DFT results

In the lab, V6O13 (C2/m) shows a formation enthalpy of -1062 kcal/mol (298 K).
Q: What does r²SCAN give for V6O13 (space group C2/m)?
A: The formation energy from the elements is -2.59 eV atom⁻¹.

Measurements on BaH2 (Pnma) find a formation enthalpy of -40.9 kcal/mol (distorted PbCl2 type).
Task: estimate the rVV10 result for cotunnite-type BaH2.
Answer: formation energy from the elements -0.60 eV atom⁻¹

Measurements on CaI2 (P-3m1) find a formation enthalpy of -535 kJ/mol, or -1.85 eV/atom (298 K).
Task: estimate the optB88-vdW result for CaI2 (space group P-3m1).
Answer: formation energy from the elements -1.72 eV atom⁻¹

Experimentally, TiNi (Pm-3m) has a formation enthalpy of -15.9 kcal/mol (CsCl type, 298 K).
Q: What does vdW-DF3-opt2 give for B2 TiNi (space group Pm-3m)?
A: The formation energy from the elements is -0.38 eV atom⁻¹.

In experiments on NiCl2 (R-3m), the formation enthalpy is -305.3 kJ/mol (298 K).
Q: What does r²SCAN give for CdCl2-type NiCl2 (space group R-3m)?
A: The formation energy from the elements is -1.08 eV atom⁻¹.

Experimentally, K2B4O7 (phase not stated) has a formation enthalpy of -3326.3 kJ/mol, or -2.6519 eV/atom (298 K).
Q: What does r²SCAN+D3 give for K2B4O7 (space group P-1)?
A: The formation energy from the elements is -2.59 eV atom⁻¹.

Q: What does r²SCANh give for K2ReH9 (space group P-62m)?
A: The formation energy from the elements is -0.34 eV atom⁻¹.

Q: What does r²SCANh give for Sn4As3 (space group R-3m)?
A: The formation energy from the elements is -0.02 eV atom⁻¹.

Q: What does revTPSS give for PrFe4P12 (space group Im-3)?
A: The formation energy from the elements is -0.63 eV atom⁻¹.

Q: What does rVV10 give for SrFe2As2 (space group I4/mmm)?
A: The formation energy from the elements is -0.50 eV atom⁻¹.

As measured, MgV2O6 (C2/m) has a formation enthalpy of -526.19 kcal/mol (298 K).
Q: What does PET-OMATPES (a learned potential that was trained on r²SCAN), at its own relaxed structure and not DFT's give for brannerite-type MgV2O6 (space group C2/m)?
A: The formation energy from the elements is -2.59 eV atom⁻¹.

Task: estimate the r²SCAN, corrected for spin-orbit coupling result for Cs2HgCl4 (space group Pnma).
Answer: formation energy from the elements -1.68 eV atom⁻¹

Experimentally, IrSb3 (Im-3) has a formation enthalpy of -182 kJ/mol (powder, high-temperature direct synthesis calorimetry).
Q: What does BLYP give for IrSb3 (space group Im-3)?
A: The formation energy from the elements is -0.26 eV atom⁻¹.

Task: estimate the PBE0 result for Y3Ga5O12 (space group Ia-3d).
Answer: formation energy from the elements -2.69 eV atom⁻¹

Q: What does BEEF-vdW give for LuCo3B2 (space group P6/mmm)?
A: The formation energy from the elements is -0.47 eV atom⁻¹.

Q: What does r²SCAN give for Ba2V2Te2O11 (space group P21/m)?
A: The formation energy from the elements is -2.36 eV atom⁻¹.